| Formula | Space group | Case | Theory | Remark | Result | measured |
|---|---|---|---|---|---|---|
| Zr3S3Se2Te | P3m1, trigonal | - | r2SCAN+D3(BJ) | - | a-axis lattice constant 3.752 Å; cell parameter along the c axis 18.39 Å; mass density 4.853 g cm⁻³; average nearest-neighbor distance ⟨dNN⟩ 2.641 Å; minimum distance from Se to its nearest neighbors 2.653 Å; longest Se bond length in the first coordination shell 2.700 Å | - |
| InGeTe | R-3m, rhombohedral | - | r2SCAN+rVV10 | - | a-axis lattice constant 4.190 Å; cell parameter along the c axis 36.82 Å; mass density 5.606 g cm⁻³; average nearest-neighbor distance ⟨dNN⟩ 2.657 Å | - |
| Bi2Te2O7 | C2/m, monoclinic | - | r2SCAN | - | a-axis lattice constant 8.162 Å; b-axis length 7.838 Å; cell parameter along the c axis 5.852 Å; mass density 7.040 g cm⁻³; average nearest-neighbor distance ⟨dNN⟩ 2.015 Å; conventional unit-cell parameter β 98.37 degrees | - |
| Li2CuSn | F-43m, cubic | - | PBEsol | - | a-axis lattice constant 6.215 Å; mass density 5.426 g cm⁻³; average nearest-neighbor distance ⟨dNN⟩ 2.691 Å | a = 6.279 Å (powder X-ray diffraction) |
| YScO3 | R3c | - | r2SCAN | - | a-axis lattice constant 5.563 Å; cell parameter along the c axis 14.37 Å; mass density 4.706 g cm⁻³; average nearest-neighbor distance ⟨dNN⟩ 2.099 Å | YScO3 (perovskite, Pnma): density 4.931 g/cm³ (from unit-cell volume) |
| TiCu2Al3 | Pm | - | r2SCAN | - | a-axis lattice constant 4.208 Å; b-axis length 3.022 Å; cell parameter along the c axis 6.861 Å; mass density 5.000 g cm⁻³; average nearest-neighbor distance ⟨dNN⟩ 2.570 Å; conventional unit-cell parameter β 103.0 degrees | - |
| tantalum(III) nitride | P-62m, hexagonal | - | r2SCAN | - | a-axis lattice constant 5.201 Å; cell parameter along the c axis 2.909 Å; mass density 14.25 g cm⁻³; average nearest-neighbor distance ⟨dNN⟩ 2.082 Å; average bond length from Ta to its 3 closest atoms 2.123 Å | a = 5.191, c = 2.906 Å (ε, hexagonal), density 14.3 g/cm³ (ε, hexagonal) |
| Al2PAs | P3m1, trigonal | +1.2% (0001) biaxial strain | r2SCAN | - | a-axis lattice constant 3.979 Å; cell parameter along the c axis 6.432 Å; mass density 3.010 g cm⁻³; average nearest-neighbor distance ⟨dNN⟩ 2.406 Å; minimum distance from P to its nearest neighbors 2.381 Å; longest P bond length in the first coordination shell 2.414 Å | - |
| Cr7Ir | I4/mmm | - | r2SCAN | doubtful | a-axis lattice constant 4.180 Å; cell parameter along the c axis 12.14 Å; mass density 8.706 g cm⁻³; average nearest-neighbor distance ⟨dNN⟩ 2.564 Å | - |
| rhombohedral tetraaluminium tricarbide | - | +1% (10-10) biaxial strain | r2SCAN | - | a-axis lattice constant 3.331 Å; cell parameter along the c axis 25.17 Å; mass density 2.944 g cm⁻³; average nearest-neighbor distance ⟨dNN⟩ 1.969 Å; minimum distance from Al to its nearest neighbors 1.928 Å; longest Al bond length in the first coordination shell 2.186 Å | unstrained Al4C3 (D7_1 type, R-3m): a = 3.33, c = 24.98 Å; unstrained Al4C3 (R-3m): density 2.99 g/cm³ (theoretical density) |
| HfMoGe | Pnma | +3% biaxial strain in the (100) plane | r2SCAN | - | a-axis lattice constant 6.815 Å; b-axis length 3.636 Å; cell parameter along the c axis 8.565 Å; mass density 10.86 g cm⁻³; average nearest-neighbor distance ⟨dNN⟩ 2.659 Å; minimum distance from Mo to its nearest neighbors 2.607 Å | - |
| Mg2Y | I4/mmm, tetragonal | - | r2SCAN | - | a-axis lattice constant 3.443 Å; cell parameter along the c axis 13.13 Å; mass density 2.934 g cm⁻³; average nearest-neighbor distance ⟨dNN⟩ 3.189 Å | - |
| Mn2CoIn | F-43m, cubic | -0.5% (111) biaxial strain | r2SCAN | not the ground state | a-axis lattice constant 6.156 Å; mass density 8.077 g cm⁻³; average nearest-neighbor distance ⟨dNN⟩ 2.658 Å; minimum distance from In to its nearest neighbors 2.664 Å; longest In bond length in the first coordination shell 2.671 Å; ε⊥ (normal to the (111) plane) 0.310 % | unstrained Mn2CoIn (F-43m): a = 6.142 Å (polycrystal, powder XRD) |
| zinc fluorotitanate | Fm-3m, cubic | - | r2SCAN | - | a-axis lattice constant 7.756 Å; mass density 3.235 g cm⁻³; average nearest-neighbor distance ⟨dNN⟩ 1.886 Å; minimum distance from F to its nearest neighbors 1.868 Å; longest F bond length in the first coordination shell 2.009 Å | - |
| NbCoNiAl | F-43m, cubic | pressure: 4.5 GPa | r2SCAN | - | a-axis lattice constant 5.917 Å; mass density 7.617 g cm⁻³; average nearest-neighbor distance ⟨dNN⟩ 2.562 Å; minimum distance from Al to its nearest neighbors 2.562 Å; longest Al bond length in the first coordination shell 2.562 Å; ΔV/V0 -2.274 % | - |
| KRbAg2O4 | Amm2, orthorhombic | pressure: 7.5 GPa | r2SCAN | - | a-axis lattice constant 5.900 Å; b-axis length 3.376 Å; cell parameter along the c axis 12.48 Å; mass density 5.400 g cm⁻³; average nearest-neighbor distance ⟨dNN⟩ 2.133 Å; minimum distance from O to its nearest neighbors 1.974 Å | - |
| orthorhombic OsB2 | Pmmn | +1% biaxial strain in the (001) plane | r2SCAN | - | a-axis lattice constant 2.903 Å; b-axis length 4.730 Å; cell parameter along the c axis 4.060 Å; mass density 12.62 g cm⁻³; average nearest-neighbor distance ⟨dNN⟩ 1.952 Å; minimum distance from Os to its nearest neighbors 2.166 Å | OsB2 (orthorhombic, Pmmn): a = 4.685, b = 2.873, c = 4.077 Å (powder XRD, on the paper's own axes); unstrained OsB2 (orthorhombic, Pmmn): density 12.83 g/cm³ (theoretical density) |
| Hf2CrMn3 | R-3m, rhombohedral | ε_[1-100] = -1.5%, uniaxial | r2SCAN | doubtful | a-axis lattice constant 5.133 Å; cell parameter along the c axis 12.01 Å; mass density 10.35 g cm⁻³; average nearest-neighbor distance ⟨dNN⟩ 2.631 Å; minimum distance from Hf to its nearest neighbors 2.909 Å; longest Hf bond length in the first coordination shell 3.154 Å | - |
| Pd3S2 | R32, rhombohedral | - | r2SCAN | - | a-axis lattice constant 6.170 Å; cell parameter along the c axis 7.814 Å; mass density 7.413 g cm⁻³; average nearest-neighbor distance ⟨dNN⟩ 2.435 Å | - |
| spinel zinc gallium oxide | Fd-3m, cubic | pressure: 6 GPa | r2SCAN | - | a-axis lattice constant 8.270 Å; mass density 6.314 g cm⁻³; average nearest-neighbor distance ⟨dNN⟩ 1.959 Å; minimum distance from Ga to its nearest neighbors 1.979 Å; longest Ga bond length in the first coordination shell 1.979 Å; ΔV/V0 -2.785 % | ZnGa2O4 (Fd-3m) at ambient pressure: density 6.1544 g/cm³; ZnGa2O4 (spinel, Fd-3m) at ambient pressure: a = 8.37 Å |
| RuCo2Si3 | P4/mmm | - | PBEsol | - | a-axis lattice constant 2.861 Å; cell parameter along the c axis 8.132 Å; mass density 7.566 g cm⁻³; average nearest-neighbor distance ⟨dNN⟩ 2.419 Å | - |
| KNa2ZnH5 | Immm, orthorhombic | -1.5% (001) biaxial strain | r2SCAN | - | a-axis lattice constant 3.596 Å; b-axis length 5.693 Å; cell parameter along the c axis 11.06 Å; mass density 2.281 g cm⁻³; average nearest-neighbor distance ⟨dNN⟩ 2.066 Å; minimum distance from K to its nearest neighbors 2.749 Å | - |
| VFeSb | P63/mmc, hexagonal | ε_[1-100] = +1.5%, uniaxial | PBEsol | - | a-axis lattice constant 4.377 Å; cell parameter along the c axis 5.187 Å; mass density 8.928 g cm⁻³; average nearest-neighbor distance ⟨dNN⟩ 2.536 Å; minimum distance from Sb to its nearest neighbors 2.507 Å; longest Sb bond length in the first coordination shell 2.845 Å | - |
| ScZrN | P3m1, trigonal | - | PBEsol | - | a-axis lattice constant 3.217 Å; cell parameter along the c axis 5.304 Å; mass density 5.247 g cm⁻³; average nearest-neighbor distance ⟨dNN⟩ 2.219 Å | - |
| CaPdAlSi2 | I-4m2, tetragonal | - | r2SCAN | - | a-axis lattice constant 4.081 Å; cell parameter along the c axis 10.53 Å; mass density 4.350 g cm⁻³; average nearest-neighbor distance ⟨dNN⟩ 2.564 Å | - |
| Cu2ZnGeTe4 | I-42m, tetragonal | - | r2SCAN | - | a-axis lattice constant 6.027 Å; cell parameter along the c axis 11.98 Å; mass density 5.918 g cm⁻³; average nearest-neighbor distance ⟨dNN⟩ 2.580 Å | a = 5.954 Å (reported as stannite, Cu/Zn disorder likely, X-ray diffraction), density 6.067 g/cm³ (stannite, 300 K, X-ray) |
| dinickel orthosilicate | Fd-3m, cubic | - | HSE06 | - | a-axis lattice constant 8.047 Å; mass density 5.341 g cm⁻³; average nearest-neighbor distance ⟨dNN⟩ 1.771 Å; minimum distance from Si to its nearest neighbors 1.655 Å; longest Si bond length in the first coordination shell 1.655 Å | a = 8.044 Å (spinel, single crystal, single-crystal X-ray diffraction), density 5.348 g/cm³ (γ (spinel), 296 K, X-ray diffraction) |
| CaScTaIr2 | I-4m2, tetragonal | - | r2SCAN | - | a-axis lattice constant 4.368 Å; cell parameter along the c axis 10.96 Å; mass density 10.33 g cm⁻³; average nearest-neighbor distance ⟨dNN⟩ 2.753 Å | - |
| face-centered tetragonal indium metal | - | ε_[001] = -1%, uniaxial | r2SCAN | - | a-axis lattice constant 3.300 Å; cell parameter along the c axis 4.790 Å; mass density 7.308 g cm⁻³; average nearest-neighbor distance ⟨dNN⟩ 3.300 Å; minimum distance from In to its nearest neighbors 3.300 Å; longest In bond length in the first coordination shell 3.344 Å | unstrained In (A6, tetragonal, I4/mmm): density 7.28 g/cm³ (x-ray); unstrained In (face-centred tetragonal, I4/mmm): a = 4.594 Å (face-centred tetragonal cell) |
| TaVGa2 | Amm2, orthorhombic | -0.8% (001) biaxial strain | r2SCAN | - | a-axis lattice constant 3.695 Å; b-axis length 3.293 Å; cell parameter along the c axis 9.991 Å; mass density 10.14 g cm⁻³; average nearest-neighbor distance ⟨dNN⟩ 2.486 Å; minimum distance from V to its nearest neighbors 2.585 Å | - |
| Be4SeTe3 | P-4m2, tetragonal | pressure: 4 GPa | r2SCAN | - | a-axis lattice constant 3.853 Å; cell parameter along the c axis 10.84 Å; mass density 5.135 g cm⁻³; average nearest-neighbor distance ⟨dNN⟩ 2.340 Å; minimum distance from Te to its nearest neighbors 2.385 Å; longest Te bond length in the first coordination shell 2.391 Å | - |
| ZrPdSn | F-43m | +1% biaxial strain in the (111) plane | r2SCAN | - | a-axis lattice constant 6.389 Å; mass density 8.060 g cm⁻³; average nearest-neighbor distance ⟨dNN⟩ 2.743 Å; minimum distance from Zr to its nearest neighbors 2.741 Å; longest Zr bond length in the first coordination shell 2.775 Å; ε⊥ (normal to the (111) plane) -0.736 % | unstrained ZrPdSn (AgAsMg type, F-43m): density 8.32 g/cm³ (powder, X-ray density); unstrained ZrPdSn (F-43m): a = 6.321 Å (diffraction) |